First-principles data

Compound & Space group & Case & Method & Remark & Result & measured \\
\hline
Zr2SnPtSe8 & - & sheet & DFT (LDA) & - & average nearest-neighbor distance ⟨d_NN⟩ 2.564 Å; thickness d from the bottommost to the topmost atom 3.231 Å; lattice parameter a 7.414 Å; lattice parameter b 12.69 Å; average distance between Sn and its 6 nearest neighbours 2.688 Å; average distance between Pt and its 6 nearest neighbours 2.518 Å & - \\
TaNbAsP & Imm2 & - & PET-OMat-S (machine-learned potential) & - & incompressibility 181 GPa & - \\
NaCoF4 & Cmmm & oxygen on the fluorine site (next to 1 Co), 12.5% O substitution & DFT-HSE06 & - & calculated energy gap between occupied and unoccupied states 3.614 eV; net spin magnetic moment per cell 7 Bohr magnetons; largest atomic spin magnetic moment 3.294 Bohr magnetons & - \\
orthorhombic GeSe & - & 2D slab, 3L & PBE0@PBE & - & calculated bandgap energy 2.0 eV & GeSe (Pnma): band gap = 1.26 eV (nanostructure, 4 layers, diffuse reflectance) \\
B2 PdCu & - & (110) surface, d_slab = 10.7 Å & DFT (LDA) & - & electron work function 5.3 eV & - \\
Hg2SSe & P3m1 & (11-20) surface, d_slab = 4.3 Å & DFT-PBE & doubtful: it includes the strain energy of another functional's geometry & E_surf 0.1 J/m2 & - \\
L10 AuCu & P4/mmm & - & DFT-PBEsol & - & ΔE_f -0.1 eV/atom & formation enthalpy = -18 kJ/mol (at 320 K, by liquid tin solution calorimetry) \\
PtPdSi2 & Pmn21 & - & SevenNet-0 (machine-learned potential) & - & Hill-averaged shear modulus G_H 28.82 GPa; Hill-averaged Young's modulus 81.36 GPa; Hill-averaged Poisson ratio 0.412; polycrystalline P-wave velocity 4.437 km/s; polycrystalline transverse sound velocity 1.720 km/s; θ_D^el 234.2 K & - \\
Pt2SSe3 & P-3m1 & - & PBE+D3(BJ) & - & average DOS within approximately ±0.4 eV of the Fermi level 0.243 states/eV per atom & - \\
CuPt-ordered Ga2PAs & - & (11-20) surface, d_slab = 4.0 Å & HSE06@PBE & - & calculated minimum vertical band gap 2.606 eV & GaP0.5As0.5 (alloy, F-43m): smallest direct gap = 2.04 eV (polycrystal, 1e+17 carriers per cm³, 300 K, electroreflectance) \\
RhPt & R-3m & (10-10) surface, 3.9 Å film & DFT-PBEsol & - & average nearest-neighbor distance ⟨d_NN⟩ 2.623 Å; geometric slab thickness excluding atomic radii 2.838 Å; shortest interatomic contact 2.557 Å & - \\
PtS2 & Pa-3 & (111) surface, d_slab = 10.1 Å & MACE-MPA-0 (machine-learned potential) & - & E_surf 0.2 J/m2 & - \\